{"compound": "Rb₂NiF₆", "space_group": "Fm3̄m, no. 225", "method": "SevenNet-l3i5 (machine-learned potential)", "volume [Å³/atom]": 17.6, "measured": "volume 16.83 Å³/atom (diffraction)"}